Calculated properties

Task: estimate the r2SCAN result for IrSbTe (P213).
Answer: calculated direct gap E_g^dir 1.30 eV

Q: What does r2SCANh give for Li3BiO4 (P42/mnm)?
A: The calculated direct gap E_g^dir is 2.94 eV, the calculated SOC-corrected band gap is 2.70 eV, the D_calc is 6.15 g cm⁻³ and the decomposition energy ΔE_d (compound minus competing phases) is -38 meV/atom.

Q: What does HSE06 give for chalcopyrite AlLiTe2?
A: The calculated direct gap E_g^dir is 3.12 eV, the calculated SOC-corrected band gap is 2.88 eV, the D_calc is 4.01 g cm⁻³ and the decomposition energy ΔE_d (compound minus competing phases) is -56 meV/atom.

Task: estimate the HSE06 result for monoclinic SiAs.
Answer: calculated direct gap E_g^dir 1.94 eV
Experiment gives it a band gap of 1.45 eV (powder, diffuse reflectance).